Relaxed structures from a DFT study of Li on Bi's site in SrBi2Ta2O9 (Cmc21)

They can include metastable forms and reference structures, such as a clean host or a free molecule. Learned potentials proposed many of the starting structures, and made any amorphous part.

A periodic cell (Bi35LiO162Sr18Ta36, charge +4), relaxed in r2SCAN:
252
Lattice="12.5713 8.3291 0 12.5713 -8.3291 0 0 0 -16.6749" pbc="T T T"
Bi 7.695 -1.38 -16.57
Li 5.273 2.196 -16.448
Bi 17.485 -1.013 -16.285
Bi 20.025 1.696 -16.336
Bi 17.581 4.479 -16.312
Bi 7.312 4.52 -16.225
O 10.479 -2.703 -15.493
O 14.743 -2.687 -15.506
O 22.906 0.031 -15.468
O 1.978 0.077 -15.546
O 10.538 2.818 -15.514
O 14.723 2.902 -15.492
O 10.792 -5.539 -15.386
O 14.386 -5.492 -15.357
O 10.934 0.035 -15.406
O 14.27 0.076 -15.4
O 10.933 5.589 -15.404
O 14.179 5.625 -15.417
O 6.173 -2.277 -15.183
O 18.832 0.213 -15.089
O 6.355 3.036 -15.059
O 18.841 3.053 -15.099
O 18.702 -2.558 -15.012
O 4.643 0.236 -14.652
O 8.607 4.507 -14.413
O 8.599 -0.949 -14.237
O 12.556 -7.15 -14.096
O 12.594 -1.626 -14.051
O 16.495 -0.881 -14.092
Ta 10.471 4.174 -14.051
O 16.481 4.851 -14.086
Ta 14.483 -6.971 -14.033
Sr 12.559 -4.135 -14.008
Ta 14.653 -1.368 -13.997
Ta 10.423 -1.348 -14.022
O 4.056 1.332 -14.037
Sr 12.569 1.393 -13.991
Ta 22.931 1.414 -13.998
O 21.106 1.773 -13.958
O 12.561 3.928 -14.034
Ta 14.616 4.228 -14
Sr 12.507 6.954 -13.974
Bi 17.686 -4.264 -13.472
Bi 20.053 -1.419 -13.474
Bi 17.55 1.26 -13.474
Bi 7.608 -4.384 -13.415
Bi 5.039 -1.617 -13.394
Bi 7.615 1.267 -13.329
O 2.012 -0.098 -12.776
O 10.358 2.727 -12.761
O 10.421 -2.827 -12.732
O 14.735 -2.838 -12.719
O 23.062 -0.056 -12.717
O 14.733 2.743 -12.739
O 10.86 -5.604 -12.634
O 14.393 -5.623 -12.633
O 10.835 -0.035 -12.632
O 14.256 -0.02 -12.604
O 10.754 5.511 -12.637
O 14.205 5.508 -12.605
O 6.281 -0.143 -12.364
O 6.294 -2.909 -12.302
O 18.876 -2.865 -12.328
O 18.822 -0.063 -12.308
O 6.338 2.705 -12.26
O 18.843 2.696 -12.263
O 3.929 -1.661 -11.535
O 12.573 -3.947 -11.355
O 8.593 1.063 -11.399
O 12.514 1.679 -11.351
O 8.632 -4.554 -11.329
O 21.125 -1.654 -11.301
O 16.516 1.048 -11.285
O 12.574 7.174 -11.281
Sr 12.539 -6.922 -11.181
O 16.549 -4.519 -11.216
Ta 10.495 -4.16 -11.23
Ta 14.7 -4.166 -11.214
Sr 12.556 -1.401 -11.225
Ta 22.97 -1.38 -11.214
Ta 10.509 1.403 -11.223
Ta 14.674 1.391 -11.226
Sr 12.537 4.191 -11.185
Ta 14.583 6.959 -11.222
Bi 20.113 1.539 -10.685
Bi 17.6 4.251 -10.657
Bi 7.54 -1.25 -10.62
Bi 17.558 -1.213 -10.648
Bi 4.982 1.597 -10.645
Bi 7.535 4.336 -10.643
O 10.48 -2.693 -9.955
O 14.643 -2.686 -9.951
O 2.119 0.104 -9.978
O 10.43 2.876 -9.962
O 14.628 2.869 -9.953
O 23.027 0.095 -9.948
O 10.867 -5.486 -9.831
O 14.247 -5.486 -9.836
O 10.827 0.077 -9.845
O 14.233 0.081 -9.843
O 10.825 5.624 -9.847
O 14.347 5.628 -9.835
O 6.268 -2.69 -9.521
O 18.814 -2.677 -9.499
O 6.253 0.095 -9.507
O 18.853 0.097 -9.507
O 6.304 2.878 -9.486
O 18.837 2.86 -9.508
O 8.606 -1.044 -8.553
O 16.493 -0.997 -8.568
O 3.935 1.781 -8.567
O 12.571 -7.178 -8.52
O 12.553 -1.603 -8.522
O 21.182 1.781 -8.524
O 12.554 3.971 -8.534
O 8.6 4.541 -8.517
O 16.529 4.49 -8.513
Ta 10.462 -6.91 -8.43
Ta 14.643 -6.909 -8.434
Sr 12.565 -4.141 -8.413
Ta 10.474 -1.375 -8.428
Ta 14.635 -1.361 -8.439
Sr 12.563 1.42 -8.402
Ta 10.458 4.189 -8.431
Ta 14.667 4.178 -8.427
Sr 12.55 6.952 -8.408
Bi 7.554 -4.322 -7.893
Bi 17.586 -4.315 -7.897
Bi 5.016 -1.545 -7.886
Bi 20.095 -1.542 -7.904
Bi 7.528 1.245 -7.906
Bi 17.581 1.243 -7.921
O 10.455 -2.842 -7.161
O 14.663 -2.837 -7.162
O 2.117 -0.075 -7.187
O 23.021 -0.06 -7.162
O 10.468 2.704 -7.178
O 14.649 2.702 -7.164
O 10.857 -0.042 -7.057
O 14.262 -0.037 -7.052
O 10.846 5.519 -7.056
O 14.271 5.511 -7.055
O 10.872 -5.59 -7.048
O 14.265 -5.594 -7.047
O 6.308 -2.843 -6.712
O 18.822 -2.848 -6.711
O 6.269 -0.093 -6.71
O 18.855 -0.07 -6.732
O 6.289 2.683 -6.729
O 18.828 2.701 -6.741
O 8.614 -4.542 -5.762
O 8.607 1.011 -5.763
O 16.511 -4.549 -5.735
O 12.558 -3.914 -5.707
O 3.941 -1.752 -5.743
O 21.173 -1.748 -5.73
Ta 2.079 -1.377 -5.661
Ta 23.025 -1.393 -5.657
O 16.518 1.009 -5.744
Ta 10.459 1.385 -5.656
O 12.558 1.627 -5.7
O 12.566 7.202 -5.739
Sr 12.553 -6.936 -5.621
Ta 10.473 -4.171 -5.642
Ta 14.665 -4.165 -5.646
Sr 12.571 -1.384 -5.629
Ta 14.668 1.384 -5.647
Sr 12.561 4.162 -5.641
Bi 17.579 -1.21 -5.154
Bi 20.105 1.564 -5.197
Bi 7.531 -1.191 -5.147
Bi 5.048 1.576 -5.112
Bi 7.56 4.346 -5.128
Bi 17.564 4.38 -5.146
O 10.421 -2.689 -4.371
O 14.707 -2.694 -4.38
O 2.092 0.102 -4.388
O 23.011 0.077 -4.367
O 10.411 2.867 -4.403
O 14.698 2.87 -4.383
O 10.845 -5.496 -4.261
O 14.253 -5.5 -4.258
O 10.836 0.055 -4.266
O 14.284 0.055 -4.268
O 10.878 5.608 -4.291
O 14.252 5.617 -4.282
O 18.886 0.083 -3.957
O 18.816 2.863 -3.982
O 6.286 -2.672 -3.943
O 18.837 -2.668 -3.921
O 6.289 0.088 -3.899
O 6.322 2.871 -3.938
O 12.587 -1.626 -2.972
O 16.536 -0.997 -2.967
O 21.159 1.831 -2.991
O 12.547 3.91 -2.967
O 8.625 4.622 -3.017
O 12.51 -7.173 -2.89
Ta 14.686 -6.906 -2.872
Ta 10.499 -1.367 -2.873
Ta 14.684 -1.367 -2.872
Sr 12.592 1.403 -2.882
Ta 23.007 1.399 -2.87
O 3.96 1.778 -2.926
Ta 10.463 4.183 -2.89
Ta 14.662 4.208 -2.886
O 16.502 4.62 -2.948
Sr 12.55 6.968 -2.897
Sr 12.57 -4.158 -2.838
O 8.638 -0.986 -2.805
Bi 7.548 -4.34 -2.475
Bi 17.671 -4.309 -2.365
Bi 5.056 -1.455 -2.394
Bi 20.09 -1.501 -2.433
Bi 17.599 1.261 -2.437
Bi 7.631 1.207 -2.267
O 10.522 -2.838 -1.587
O 14.677 -2.844 -1.59
O 2.05 -0.077 -1.628
O 22.822 -0.088 -1.582
O 10.404 2.694 -1.615
O 14.689 2.737 -1.603
O 10.821 -5.6 -1.481
O 14.27 -5.59 -1.487
O 10.959 -0.044 -1.498
O 14.302 -0.034 -1.489
O 10.871 5.51 -1.516
O 14.185 5.527 -1.509
O 6.342 -2.803 -1.188
O 18.886 0.008 -1.185
O 18.797 2.771 -1.227
O 18.785 -2.738 -1.123
O 6.328 -0.071 -1.062
O 6.62 2.985 -1.111
O 16.57 -4.592 -0.254
O 3.887 -1.787 -0.26
O 8.599 -4.434 -0.216
O 8.68 0.882 -0.2
O 16.532 1.066 -0.18
O 12.601 1.658 -0.192
O 12.444 7.233 -0.211
Sr 12.554 -6.901 -0.13
Ta 10.472 -4.169 -0.102
Ta 14.755 -4.184 -0.108
O 12.582 -3.986 -0.104
O 21.176 -2.126 -0.13
Sr 12.613 -1.435 -0.082
Ta 10.525 1.356 -0.116
Ta 14.662 1.41 -0.102
Sr 12.564 4.153 -0.124
Ta 10.494 6.913 -0.109
Ta 14.652 6.937 -0.135

A periodic cell (Bi35LiO162Sr18Ta36, charge +1, atomic moments summing to 0.8 μB), relaxed in r2SCAN:
252
Lattice="12.5713 8.3291 0 12.5713 -8.3291 0 0 0 -16.6749" pbc="T T T"
O 6.101 2.632 -16.62
Li 5.362 0.764 -16.418
Bi 7.576 -1.295 -16.269
Bi 17.599 -1.254 -16.295
Bi 20.144 1.51 -16.276
Bi 17.611 4.255 -16.311
Bi 7.76 4.611 -16.348
O 10.401 -2.692 -15.516
O 14.639 -2.691 -15.515
O 2.142 0.061 -15.484
O 23.026 0.083 -15.527
O 14.675 2.838 -15.515
O 10.447 2.853 -15.537
O 10.837 -5.497 -15.38
O 14.387 -5.5 -15.393
O 10.877 0.046 -15.385
O 14.263 0.043 -15.399
O 10.905 5.605 -15.403
O 14.269 5.601 -15.402
O 18.895 -2.709 -15.155
O 6.317 -2.79 -15.099
O 18.868 0.06 -15.1
O 18.847 2.812 -15.106
O 6.292 -0.083 -15.024
O 8.644 4.577 -14.173
O 12.559 -7.162 -14.1
O 12.566 -1.653 -14.075
O 16.532 -1.043 -14.134
O 21.197 1.737 -14.111
O 12.564 3.912 -14.084
O 16.531 4.492 -14.125
Ta 10.495 -6.937 -13.996
Sr 12.589 -4.19 -14.013
Ta 10.517 -1.395 -13.995
Ta 14.679 -1.384 -14.011
O 8.649 -0.993 -13.989
Ta 2.192 1.411 -14.002
Sr 12.586 1.393 -13.991
Ta 10.508 4.168 -14.01
Ta 14.691 4.172 -14.014
Sr 12.604 6.969 -13.967
O 3.994 1.775 -13.873
Bi 5.095 -1.547 -13.598
Bi 7.538 -4.362 -13.541
Bi 20.094 -1.567 -13.482
Bi 7.622 1.049 -13.49
Bi 17.607 1.209 -13.531
Bi 17.473 -4.386 -13.347
O 14.697 -2.862 -12.75
O 10.448 2.685 -12.755
O 10.484 -2.879 -12.731
O 2.087 -0.081 -12.721
O 23.039 -0.096 -12.74
O 14.67 2.693 -12.735
O 10.87 -5.613 -12.597
O 14.242 -5.608 -12.619
O 10.918 -0.062 -12.613
O 14.273 -0.06 -12.619
O 10.869 5.485 -12.616
O 14.291 5.491 -12.619
O 6.33 2.674 -12.392
O 6.324 -2.87 -12.334
O 18.794 -2.858 -12.293
O 6.281 -0.123 -12.281
O 18.86 -0.089 -12.31
O 18.837 2.677 -12.337
O 16.517 -4.514 -11.405
O 8.639 0.957 -11.418
O 8.609 -4.54 -11.295
O 12.603 -3.911 -11.292
O 3.961 -1.772 -11.263
O 21.19 -1.781 -11.331
O 16.523 1.01 -11.318
O 12.558 1.63 -11.293
O 12.561 7.156 -11.29
Sr 12.584 -6.981 -11.216
Ta 10.445 -4.193 -11.225
Ta 14.601 -4.179 -11.223
Ta 2.126 -1.407 -11.232
Sr 12.571 -1.393 -11.195
Ta 10.497 1.369 -11.234
Ta 14.683 1.371 -11.229
Sr 12.582 4.159 -11.203
Ta 10.479 6.918 -11.226
Bi 5.072 1.486 -10.753
Bi 17.598 4.351 -10.77
Bi 7.555 -1.277 -10.722
Bi 17.597 -1.231 -10.731
Bi 20.1 1.542 -10.746
Bi 7.545 4.328 -10.739
O 10.461 -2.705 -9.961
O 14.706 -2.701 -9.959
O 23.025 0.075 -9.963
O 10.425 2.849 -9.972
O 14.682 2.845 -9.956
O 2.103 0.066 -9.948
O 10.896 -5.5 -9.84
O 14.301 -5.502 -9.837
O 14.269 0.047 -9.84
O 10.852 0.051 -9.834
O 10.864 5.595 -9.835
O 14.265 5.594 -9.838
O 6.304 2.85 -9.577
O 18.829 2.85 -9.556
O 6.302 -2.712 -9.541
O 18.837 -2.702 -9.535
O 6.286 0.066 -9.548
O 18.877 0.077 -9.542
O 3.963 1.741 -8.562
O 21.201 1.776 -8.562
O 8.613 4.542 -8.554
O 16.523 4.535 -8.55
O 12.579 -7.186 -8.523
Ta 10.479 -6.937 -8.453
O 12.569 -1.639 -8.526
O 8.618 -1.029 -8.531
O 16.521 -1.011 -8.526
O 12.56 3.91 -8.525
Ta 10.469 4.168 -8.452
Ta 14.673 4.179 -8.457
Sr 12.566 -4.167 -8.412
Ta 10.471 -1.388 -8.446
Ta 14.673 -1.38 -8.445
Ta 2.115 1.383 -8.445
Sr 12.571 1.392 -8.426
Sr 12.574 6.944 -8.433
Bi 7.543 -4.364 -7.985
Bi 17.612 -4.372 -7.968
Bi 5.017 -1.581 -7.964
Bi 20.121 -1.59 -7.968
Bi 17.599 1.22 -7.991
Bi 7.55 1.2 -7.943
O 10.452 -2.869 -7.179
O 14.672 -2.86 -7.174
O 2.13 -0.082 -7.168
O 23.033 -0.086 -7.184
O 10.452 2.683 -7.192
O 14.682 2.694 -7.178
O 10.872 -5.617 -7.058
O 14.273 -5.612 -7.062
O 10.871 -0.063 -7.059
O 14.264 -0.059 -7.059
O 10.864 5.489 -7.06
O 14.27 5.493 -7.062
O 6.309 -2.874 -6.763
O 18.831 -2.869 -6.763
O 6.282 -0.131 -6.781
O 18.869 -0.097 -6.782
O 6.314 2.68 -6.767
O 18.837 2.676 -6.782
O 8.614 -4.584 -5.781
O 16.513 -4.552 -5.751
O 3.951 -1.795 -5.778
O 21.198 -1.774 -5.753
O 8.612 1.005 -5.782
O 16.522 0.993 -5.78
O 12.583 7.175 -5.752
Sr 12.569 -6.962 -5.651
Ta 10.461 -4.189 -5.67
Ta 14.66 -4.189 -5.67
O 12.554 -3.923 -5.737
Sr 12.566 -1.4 -5.661
Ta 10.465 1.369 -5.674
Ta 14.673 1.378 -5.679
O 12.574 1.618 -5.738
Sr 12.573 4.147 -5.654
Ta 10.476 6.918 -5.67
Ta 14.675 6.92 -5.667
Bi 7.511 -1.262 -5.258
Bi 17.606 -1.202 -5.269
Bi 20.118 1.568 -5.199
Bi 7.547 4.307 -5.181
Bi 17.598 4.312 -5.186
Bi 5.02 1.599 -5.109
O 10.387 -2.704 -4.405
O 14.668 -2.714 -4.392
O 2.114 0.06 -4.379
O 23.048 0.073 -4.405
O 14.689 2.843 -4.393
O 10.464 2.857 -4.412
O 10.867 -5.505 -4.276
O 14.241 -5.511 -4.284
O 14.284 0.041 -4.283
O 10.843 0.057 -4.284
O 10.9 5.604 -4.281
O 14.273 5.592 -4.281
O 6.306 -2.705 -4.004
O 18.855 -2.649 -4.027
O 6.286 0.06 -3.995
O 18.869 0.062 -4
O 18.835 2.839 -3.991
O 6.271 2.931 -3.95
O 12.514 -1.625 -3.025
O 21.191 1.739 -3.005
O 3.931 1.821 -3.047
O 12.582 3.916 -2.952
O 16.529 4.526 -2.998
O 8.642 4.576 -3.029
O 12.574 -7.189 -2.943
Ta 10.478 -6.936 -2.891
Ta 14.674 -6.926 -2.885
Sr 12.564 -4.166 -2.859
Ta 10.514 -1.397 -2.894
Ta 14.675 -1.373 -2.902
O 16.528 -1.116 -2.926
O 8.625 -0.954 -2.938
Sr 12.568 1.395 -2.883
Ta 10.476 4.172 -2.896
Ta 14.673 4.171 -2.889
Sr 12.592 6.949 -2.882
Bi 17.519 -4.11 -2.509
Bi 20.118 -1.505 -2.53
Bi 7.555 -4.396 -2.389
Bi 5.044 -1.632 -2.41
Bi 7.635 0.962 -2.421
Bi 17.607 1.181 -2.389
O 10.448 -2.868 -1.624
O 14.497 -2.82 -1.628
O 2.136 -0.067 -1.597
O 23.005 -0.102 -1.634
O 10.438 2.68 -1.634
O 14.69 2.702 -1.608
O 10.859 -5.625 -1.493
O 14.282 -5.595 -1.497
O 10.899 -0.066 -1.506
O 14.246 -0.047 -1.519
O 10.883 5.485 -1.496
O 14.294 5.513 -1.497
O 18.938 -2.909 -1.311
O 5.989 2.535 -1.273
O 6.292 -2.948 -1.21
O 6.32 -0.222 -1.191
O 18.883 -0.14 -1.228
O 18.847 2.625 -1.204
O 16.514 -4.199 -0.402
O 8.609 -4.586 -0.221
O 3.985 -1.77 -0.174
O 21.22 -1.799 -0.165
O 8.645 0.908 -0.227
O 16.516 0.975 -0.217
O 12.568 1.624 -0.185
O 12.57 7.207 -0.187
Sr 12.607 -6.913 -0.062
Ta 10.464 -4.187 -0.101
Ta 14.7 -4.159 -0.13
O 12.529 -3.96 -0.137
Ta 2.153 -1.398 -0.101
Sr 12.581 -1.425 -0.092
Ta 10.482 1.359 -0.115
Ta 14.668 1.361 -0.117
Sr 12.593 4.14 -0.097
Ta 10.563 6.948 -0.112

A periodic cell (Bi35LiO162Sr18Ta36, charge +3, atomic moments summing to 0.9 μB), relaxed in r2SCAN with forces of up to 0.12 eV/Å left:
252
Lattice="12.5713 8.3291 0 12.5713 -8.3291 0 0 0 -16.6749" pbc="T T T"
Li 4.943 0.189 -16.438
Bi 7.714 4.607 -16.398
Bi 7.551 -1.263 -16.251
Bi 17.554 -1.198 -16.287
Bi 20.111 1.498 -16.285
Bi 17.61 4.257 -16.307
O 10.43 -2.705 -15.516
O 14.723 -2.686 -15.549
O 2.119 0.091 -15.499
O 23.002 0.073 -15.532
O 14.676 2.849 -15.521
O 10.466 2.85 -15.541
O 10.86 -5.483 -15.414
O 14.348 -5.484 -15.385
O 10.87 0.05 -15.393
O 14.266 0.05 -15.399
O 10.898 5.606 -15.413
O 14.283 5.613 -15.401
O 18.857 -2.721 -15.206
O 6.31 -2.785 -15.095
O 18.855 0.068 -15.105
O 18.82 2.817 -15.118
O 6.236 -0.059 -15.047
O 21.187 1.755 -14.152
O 8.632 4.564 -14.246
O 12.535 -7.161 -14.108
O 12.578 -1.662 -14.113
O 16.527 -1.032 -14.15
O 12.557 3.928 -14.089
O 16.528 4.489 -14.106
Ta 10.48 -6.938 -14.009
Sr 12.529 -4.185 -13.954
Ta 10.506 -1.386 -14.004
Ta 14.669 -1.379 -14.006
O 8.637 -0.997 -14.038
Ta 2.156 1.404 -13.985
Sr 12.581 1.406 -13.997
Ta 10.494 4.17 -14.024
Ta 14.684 4.175 -14.01
Sr 12.586 6.96 -13.965
O 3.952 1.792 -13.853
Bi 7.525 -4.357 -13.551
Bi 5.067 -1.569 -13.572
Bi 20.072 -1.576 -13.489
Bi 7.578 1.054 -13.493
Bi 17.581 1.222 -13.515
Bi 17.443 -4.391 -13.328
O 14.691 -2.875 -12.766
O 10.44 2.695 -12.757
O 10.475 -2.863 -12.728
O 2.063 -0.089 -12.726
O 23.018 -0.078 -12.739
O 14.661 2.687 -12.744
O 10.838 -5.603 -12.609
O 14.204 -5.61 -12.61
O 10.918 -0.063 -12.628
O 14.273 -0.068 -12.618
O 10.836 5.492 -12.63
O 14.282 5.489 -12.616
O 6.314 2.669 -12.385
O 6.317 -2.874 -12.328
O 18.782 -2.866 -12.298
O 6.269 -0.135 -12.283
O 18.851 -0.092 -12.322
O 18.831 2.677 -12.342
O 16.496 -4.521 -11.397
O 21.168 -1.773 -11.351
O 8.633 0.956 -11.438
O 8.586 -4.531 -11.292
O 12.583 -3.904 -11.292
O 3.948 -1.77 -11.268
O 16.518 1.014 -11.325
O 12.553 1.627 -11.3
O 12.54 7.15 -11.296
Sr 12.555 -6.983 -11.208
Ta 10.422 -4.187 -11.22
Ta 14.579 -4.179 -11.218
Sr 12.562 -1.387 -11.186
Ta 10.486 1.372 -11.242
Ta 14.671 1.376 -11.229
Sr 12.562 4.162 -11.21
Ta 10.461 6.92 -11.231
Ta 14.68 6.919 -11.23
Bi 20.105 1.553 -10.76
Bi 17.587 4.352 -10.771
Bi 7.553 -1.275 -10.726
Bi 17.584 -1.226 -10.742
Bi 5.051 1.484 -10.746
Bi 7.539 4.328 -10.745
O 10.439 -2.706 -9.953
O 14.693 -2.696 -9.964
O 2.083 0.07 -9.954
O 23.012 0.07 -9.957
O 10.414 2.841 -9.971
O 14.678 2.851 -9.961
O 10.878 -5.5 -9.845
O 14.285 -5.499 -9.832
O 10.839 0.05 -9.842
O 14.268 0.051 -9.838
O 10.838 5.592 -9.844
O 14.252 5.597 -9.838
O 18.875 0.081 -9.56
O 18.822 2.847 -9.557
O 6.291 2.861 -9.577
O 6.294 -2.708 -9.543
O 18.833 -2.696 -9.545
O 6.288 0.073 -9.549
O 3.958 1.737 -8.57
O 21.185 1.783 -8.566
O 16.515 4.545 -8.55
O 12.565 -7.174 -8.508
O 12.562 -1.638 -8.527
O 8.612 -1.017 -8.52
O 16.521 -1.012 -8.53
Ta 23.032 1.396 -8.451
O 12.552 3.911 -8.53
Ta 10.462 4.165 -8.452
Ta 14.666 4.181 -8.459
O 8.604 4.539 -8.547
Sr 12.557 -4.167 -8.407
Ta 10.468 -1.381 -8.446
Ta 14.675 -1.379 -8.449
Ta 2.108 1.383 -8.448
Sr 12.565 1.391 -8.431
Sr 12.558 6.946 -8.438
Bi 17.632 -4.36 -7.979
Bi 7.542 -4.349 -7.995
Bi 5.01 -1.572 -7.977
Bi 20.128 -1.572 -8.014
Bi 7.558 1.201 -7.958
Bi 17.612 1.25 -8.036
O 10.445 -2.854 -7.166
O 14.674 -2.859 -7.169
O 2.123 -0.081 -7.171
O 23.005 -0.079 -7.176
O 10.452 2.685 -7.179
O 14.684 2.693 -7.18
O 10.847 -5.606 -7.059
O 14.296 -5.607 -7.055
O 10.877 -0.058 -7.061
O 14.265 -0.063 -7.06
O 10.855 5.491 -7.066
O 14.261 5.493 -7.063
O 6.307 -2.853 -6.768
O 18.864 -2.862 -6.803
O 6.285 -0.119 -6.788
O 18.886 -0.066 -6.818
O 6.325 2.692 -6.765
O 18.83 2.695 -6.791
O 8.596 -4.56 -5.771
O 3.946 -1.786 -5.771
O 8.622 0.99 -5.775
O 16.525 0.984 -5.779
O 12.565 7.18 -5.764
Sr 12.56 -6.952 -5.654
O 16.53 -4.513 -5.658
Ta 10.449 -4.183 -5.673
Ta 14.667 -4.19 -5.671
O 12.543 -3.936 -5.728
O 21.197 -1.811 -5.739
Sr 12.576 -1.41 -5.663
Ta 10.47 1.362 -5.672
Ta 14.663 1.376 -5.684
O 12.587 1.61 -5.736
Sr 12.571 4.143 -5.66
Ta 10.484 6.92 -5.672
Ta 14.666 6.917 -5.676
Bi 7.517 -1.256 -5.29
Bi 17.574 -1.116 -5.343
Bi 7.609 4.35 -5.281
Bi 20.124 1.583 -5.22
Bi 17.576 4.317 -5.225
Bi 5.029 1.587 -5.126
O 10.403 -2.708 -4.378
O 14.625 -2.724 -4.383
O 2.071 0.053 -4.38
O 23.038 0.066 -4.39
O 10.484 2.843 -4.403
O 14.693 2.838 -4.396
O 10.842 -5.509 -4.282
O 14.242 -5.516 -4.281
O 10.878 0.036 -4.285
O 14.294 0.03 -4.279
O 10.916 5.598 -4.292
O 14.267 5.593 -4.285
O 18.851 -2.655 -4.095
O 6.309 -2.718 -4.014
O 6.294 0.056 -4.016
O 18.863 0.07 -4.03
O 18.816 2.843 -4.004
O 6.284 2.964 -3.953
O 3.942 1.762 -3.071
O 8.653 4.604 -3.063
O 16.555 -1.15 -2.998
O 21.174 1.744 -3.01
O 16.531 4.525 -3.035
O 12.551 -7.153 -2.916
Ta 10.459 -6.931 -2.893
Sr 12.543 -4.179 -2.926
O 12.538 -1.651 -2.938
Ta 10.519 -1.389 -2.887
Ta 14.699 -1.379 -2.903
O 8.634 -0.903 -2.905
Ta 2.117 1.398 -2.901
Sr 12.585 1.401 -2.882
O 12.598 3.921 -2.937
Ta 10.473 4.18 -2.905
Ta 14.673 4.169 -2.898
Sr 12.597 6.961 -2.89
Bi 17.602 -3.974 -2.813
Bi 5.022 -1.639 -2.468
Bi 20.131 -1.467 -2.549
Bi 7.489 -4.37 -2.45
Bi 7.607 0.948 -2.389
Bi 17.604 1.195 -2.405
O 10.435 -2.857 -1.598
O 14.702 -2.868 -1.619
O 2.102 -0.06 -1.602
O 22.984 -0.084 -1.619
O 10.428 2.694 -1.629
O 14.709 2.697 -1.615
O 10.833 -5.584 -1.486
O 14.33 -5.594 -1.481
O 14.291 -0.064 -1.513
O 10.896 -0.046 -1.508
O 10.892 5.494 -1.509
O 14.343 5.518 -1.489
O 18.926 -2.911 -1.426
O 6.248 -2.94 -1.237
O 6.263 -0.212 -1.213
O 18.886 -0.123 -1.238
O 18.817 2.646 -1.218
O 5.783 2.725 -0.879
O 16.639 -4.355 -0.213
O 12.581 -3.906 -0.162
O 21.204 -1.852 -0.215
O 8.629 0.922 -0.222
O 16.529 0.981 -0.2
O 12.577 1.612 -0.199
O 12.556 7.197 -0.191
Sr 12.572 -6.955 -0.087
O 8.53 -4.535 -0.148
Ta 10.341 -4.193 -0.109
Ta 14.463 -4.145 -0.115
O 4.008 -1.604 -0.129
Ta 2.144 -1.388 -0.101
Sr 12.552 -1.346 -0.092
Ta 10.472 1.373 -0.124
Ta 14.671 1.372 -0.115
O 4.685 2.729 -0.131
Sr 12.599 4.141 -0.105
Ta 10.556 6.936 -0.12

A periodic cell (Bi15LiO72Sr8Ta16, charge +1, atomic moments summing to 0.9 μB), relaxed in r2SCAN with forces of up to 0.22 eV/Å left:
112
Lattice="0 0 -11.1166 0 11.1055 -5.5583 12.5713 -2.7764 0" pbc="T T T"
O 10.451 8.414 -15.499
O 1.712 8.368 -15.412
O 6.319 8.393 -15.111
O 12.537 3.939 -14.116
O 8.618 4.518 -14.137
O 3.956 7.285 -14.102
Ta 10.485 4.157 -14.017
Sr 12.549 6.875 -14.016
Ta 2.121 6.96 -14.016
Bi 7.515 6.853 -13.632
Bi 5.099 9.613 -13.628
Bi 5.044 3.933 -13.401
O 10.452 8.23 -12.754
O 10.451 2.672 -12.747
O 2.007 5.499 -12.732
O 1.765 2.731 -12.626
O 10.862 5.471 -12.623
O 1.702 8.291 -12.634
O 6.332 5.519 -12.357
O 6.314 8.277 -12.368
O 6.315 2.659 -12.275
O 3.98 4.034 -11.39
Sr 12.568 -1.382 -11.282
O 8.617 0.982 -11.321
O 12.546 1.563 -11.281
O 8.656 6.477 -11.257
O 12.565 7.187 -11.341
O 3.975 9.322 -11.273
Ta 10.472 1.374 -11.222
Ta 2.144 4.16 -11.24
Sr 0.023 6.895 -11.221
Ta 10.554 6.929 -11.233
Ta 2.151 9.689 -11.235
Li 5.533 1.164 -11.051
Bi 7.517 -1.181 -10.832
Bi 7.66 4.573 -10.847
Bi 5.043 7.118 -10.782
O 10.467 2.853 -9.963
O 10.494 8.392 -9.969
O 2.157 0.057 -9.943
O 2.05 5.615 -9.945
O 10.927 5.594 -9.852
O 1.694 8.372 -9.86
O 10.851 0.016 -9.826
O 1.794 2.801 -9.838
O 6.282 5.585 -9.557
O 6.315 8.388 -9.555
O 6.292 0.036 -9.546
O 4.768 2.107 -9.465
O 8.652 4.596 -8.559
O 3.959 7.278 -8.576
O 0.039 1.095 -8.532
Ta 1.92 1.347 -8.477
Sr 0.013 4.207 -8.467
Ta 10.487 4.194 -8.451
O 0.007 6.707 -8.503
Ta 2.102 6.962 -8.46
Ta 10.395 -1.369 -8.44
O 8.588 -0.99 -8.394
O 4.056 1.715 -8.402
Sr 0.023 9.74 -8.421
Bi 7.565 1.15 -7.96
Bi 7.576 6.8 -7.961
Bi 5.044 9.559 -7.987
Bi 4.976 4.18 -7.782
O 2.18 -0.066 -7.173
O 10.476 2.683 -7.208
O 2.122 5.477 -7.189
O 10.492 8.254 -7.19
O 10.953 -0.083 -7.08
O 1.744 2.715 -7.08
O 10.889 5.508 -7.059
O 1.713 8.287 -7.069
O 6.314 2.748 -6.892
O 6.256 -0.051 -6.763
O 6.314 8.265 -6.768
O 6.255 5.553 -6.737
O 8.644 0.974 -5.883
O 3.976 3.903 -5.801
O 0.018 4.4 -5.762
O 8.631 6.594 -5.811
O 3.967 9.318 -5.773
Ta 10.49 1.368 -5.702
Ta 2.077 4.166 -5.672
Sr 0.004 6.945 -5.662
Ta 10.484 6.942 -5.676
Ta 2.134 9.702 -5.68
O 0.009 9.97 -5.717
Sr 0.021 1.379 -5.604
Bi 7.541 -1.24 -5.176
Bi 5.077 1.557 -5.187
Bi 5.03 7.107 -5.2
Bi 7.598 4.341 -5.13
O 2.095 0.058 -4.398
O 10.441 2.825 -4.424
O 2.087 5.62 -4.393
O 10.87 0.045 -4.304
O 1.737 2.822 -4.301
O 10.838 5.595 -4.3
O 6.262 0.073 -4.004
O 6.379 2.831 -4.03
O 6.317 5.684 -4.012
O 8.618 -1.077 -3.03
O 0.025 1.177 -2.956
O 3.982 1.736 -3.041
Ta 10.461 -1.368 -2.902
Ta 2.137 1.393 -2.897
Sr 0.014 4.168 -2.86
Bi 7.519 1.291 -2.371
O 2.122 -0.08 -1.621
O 10.845 -0.06 -1.512
O 6.283 -0.116 -1.244
